First-principles data

With r²SCAN, we obtain for CsCl-type NH4Cl in P-43m, no. 215 a unit-cell parameter a of 3.832 Å.
Calculations on Ca10Ge16B6O51 in Pba2 with r²SCAN yield a unit-cell parameter a of 15.120 Å, a unit-cell edge length b of 26.385 Å and a unit cell dimension c of 4.721 Å.
Calculations on Ba2V4Te3O18 in C2/c, no. 15 with r²SCAN0 yield a unit-cell parameter a of 19.735 Å, a unit-cell edge length b of 5.688 Å, a unit cell dimension c of 14.764 Å and a β of 99.15 °.
Calculations on CsCdAuS2 in Cmme with r²SCAN yield a unit-cell parameter a of 6.672 Å, a unit-cell edge length b of 14.136 Å and a unit cell dimension c of 6.129 Å. In experiments on it, a = 6.583, b = 14.055, c = 6.037 Å (diffraction, on the paper's own axes).